Computed values

tetragonal TiCo₂Ge (space group No. 131) by DFT-PBEsol => cell volume per atom 12 Å³ per atom
tetragonal Pt₂Ni₉Ge (space group No. 139), I4/mmm-ordered, unlike-pair fraction 56% by r2SCAN+rVV10 (remark: doubtful: it includes the strain energy of another functional's geometry) => enthalpy of formation -0.1 eV per atom
orthorhombic Ti₆Fe₅Al (space group No. 71) by SevenNet-0 (machine-learned potential) => lowest optical phonon frequency at Γ (imaginary shown as negative) 79.39 cm^-1
tetragonal Ca₂CoPtN (space group No. 123) by DFT-PBEsol => lowest optical phonon frequency at Γ (imaginary shown as negative) 36.61 cm^-1
trigonal YCuP₂S₆ (space group No. 163) by rev-vdW-DF2 => cell volume per atom 21 Å³ per atom
tetragonal ScSb₂ (space group No. 129) by MACE-MPA-0 (machine-learned potential) => enthalpy of formation -0.5 eV per atom
LiHTe (space group Pmc21), +2.25% biaxial strain in the (100) plane, other dimensions held by DFT-PBEsol => calculated electronic band gap 2.0 eV
hexagonal SrAuAs (space group No. 194) by PET-OMat-S (machine-learned potential) => cell volume per atom 26 Å³ per atom
TiNbNi2Zn2 (space group P-3m1), -1.5% biaxial strain in the (0001) plane by SevenNet-l3i5 (machine-learned potential) => energy relative to the unstrained structure 5.109 meV atom⁻¹, average in-plane stress (tensile positive) -3.803 GPa
Pt2Al (space group Pnma), +2.4% biaxial strain in the (010) plane by PET-MAD-S 1.6 (machine-learned potential) => energy relative to the unstrained structure 9.615 meV atom⁻¹, average in-plane stress (tensile positive) 4.180 GPa
In2Ga3Al2N7 (space group R3m) by DFT-HSE06 => calculated density 5.738 g/cm3, mean nearest-neighbour distance 1.940 Å, cell parameter a 3.247 Å, lattice parameter c 56.18 Å, mean N-site bond distance (CN = 4) 1.997 Å
Sc4N2Te3 (space group Pnma), -1.5% uniaxial strain along [100] by DFT-HSE06 => calculated electronic band gap 1.8 eV
orthorhombic SbNO (space group No. 24), under uniaxial strain of -3% in the [001] direction by DFT-r2SCAN => directional harmonic mean hole mass ⟨1/m_h*⟩⁻¹ 2.867 mₑ, energy relative to the unstrained structure 0.833 meV atom⁻¹, uniaxial stress σ (positive in tension) -0.440 GPa
monoclinic LiH₂I (space group No. 11), ε_biax = -0.75% in the (001) plane by HSE06+D3(BJ) => calculated electronic band gap 5.8 eV
trigonal PbMn₂Cl₆ (space group No. 162), under uniaxial strain of +2% in the [0001] direction by DFT-r2SCAN => highest spin moment of any atom 4.526 μB, energy relative to the unstrained structure 0.722 meV atom⁻¹, uniaxial stress σ (positive in tension) 0.499 GPa
monoclinic C₁₃H₁₀N₄Te₅ (space group No. 5), ε_biax = -1.5% in the (010) plane by RS-DDH => calculated electronic band gap 2.4 eV
TlAgSe (space group P4/nmm) by BEEF-vdW => CBM effective mass 0.17 mₑ
GaAlPAs (space group Pmm2), -3% biaxial strain in the (001) plane by DFT-PBEsol => cell parameter a 3.814 Å, cell length b 3.817 Å, lattice parameter c 5.716 Å, calculated density 4.043 g/cm3, mean nearest-neighbour distance 2.367 Å, min. As–1NN distance 2.411 Å
monoclinic Nb₃VAs₄Te₄ (space group No. 5), at a pressure of 8 GPa by DFT-r2SCAN => calculated electronic band gap 0.0 eV
hexagonal NiZn₂In (space group No. 194) by PET-OMat-S (machine-learned potential) => elastic stiffness coefficient c44 31.63 GPa, Poisson's ratio (Hill) 0.337, polycrystalline longitudinal sound velocity 4.128 km s⁻¹, isotropic aggregate V_S 2.050 km s⁻¹, Debye characteristic temperature from elastic data 271.3 K
hexagonal BiF₃ (space group No. 194), at a pressure of 2.5 GPa by DFT-r2SCAN => cell volume per atom 13 Å³ per atom [experiment: BiF3 (Fm-3m) at ambient pressure: volume 12.10 Å³/atom (295 K, diffraction)]
vacancy-ordered double perovskite Rb2SeBr6 (space group Fm-3m) by DFT-r2SCAN => CBM effective mass 0.39 mₑ
hexagonal Mn₃Si (space group No. 194), magnetic ordering: UUD by DFT (LDA) (remark: doubtful) => cell volume per atom 10 Å³ per atom [experiment: Mn3Si (Fm-3m): volume 11.67 Å³/atom (diffraction)]
W3Sn (space group Pm-3n) by MACE-MPA-0 (machine-learned potential) => K_0 334 GPa
tetragonal Ti₅ZnTl₂ (space group No. 139) by DFT-PBEsol => density of states N(E) averaged over approximately E_F ± 0.2 eV 1.083 states/eV per atom
tetragonal SmFe₂C₂ (space group No. 139), ε_biax = +3% in the (100) plane by MACE-MPA-0 (machine-learned potential) => cell volume per atom 12 Å³ per atom
orthorhombic In₃GaAs₂Sb₂ (space group No. 25), under biaxial strain of +3% in the (001) plane, other dimensions fixed by DFT-r2SCAN => energy relative to the unstrained structure 18.02 meV atom⁻¹, average in-plane stress (tensile positive) 3.011 GPa
ZnAuAg3 (space group Cm) by HSEsol => density of states N(E) averaged over approximately E_F ± 0.4 eV 0.231 states/eV per atom
orthorhombic BeCd₃SeTe₃ (space group No. 38) by WC => directional harmonic mean hole mass ⟨1/m_h*⟩⁻¹ 0.192 mₑ
rhombohedral PbB₂SnO₆ (space group No. 148) by DFT-HSE06 => enthalpy of formation -2.1 eV per atom
Y3TiCo8 (space group R3m) by PET-OMat-S (machine-learned potential) => cell volume per atom 14 Å³ per atom
orthorhombic Nb₃W (space group No. 71) by DFT-r2SCAN => isotropic aggregate V_S 1.846 km s⁻¹, Debye characteristic temperature from elastic data 240.4 K